We ran HSE06@PBE on a free-standing 2D crystal of AgBiP2Se6 [R-3] (3 layers) and found that its calculated minimum direct energy gap is 2.240 eV. Measurements on bulk AgBiP2Se6 (R-3) find a smallest direct gap of 1.67 eV (20 K, micro-thermoreflectance).

We ran HSE06@PBE on wurtzite MgTe [P63mc] and found that its calculated minimum direct energy gap is 3.280 eV. When it is measured, the band gap is 3.49 eV (β, wurtzite, direct).

When the (010) surface of LaYO3 [P21/m] (5.6 Å film) is calculated with vdW-DF-C09, the calculated minimum direct energy gap is 3.027 eV.

When ordered CdS0.25Se0.75 [Cm] is calculated with HSE06, the calculated minimum direct energy gap is 1.707 eV.

When Cd2SnTe3(100) [I4/mmm] (8.8 Å film) is calculated with PBE (remark: doubtful: the gap is so narrow that the bands may be crossed or inverted), the calculated minimum direct energy gap is 0.536 eV.

When SnOS [P213] is calculated with LDA, the calculated minimum direct energy gap is 0.324 eV.

We ran PBE on SeTe8(100) [C2] (14.8 Å film) and found that its calculated minimum direct energy gap is 0.528 eV.

When Cl2Zn [R-3m] is calculated with HSE06@PBE, the calculated minimum direct energy gap is 5.715 eV.

When a (10-10) film of AlAs (about 14 Å thick) is calculated with HSE06, the calculated minimum direct energy gap is 2.340 eV.

When the (11-20) surface of CdZnTe2 [R3m] (8.9 Å film) is calculated with RPBE, the calculated minimum direct energy gap is 1.800 eV.

We ran LDA (VWN) on FLuO(0001) [R-3m] (18.6 Å film) and found that its calculated minimum direct energy gap is 4.707 eV.

We ran PBEsol on ordered Ga0.2Al0.8P0.8As0.2(11-20) [R3m] (7.8 Å film) (remark: doubtful: the cell isn't fully relaxed) and found that its calculated minimum direct energy gap is 1.413 eV.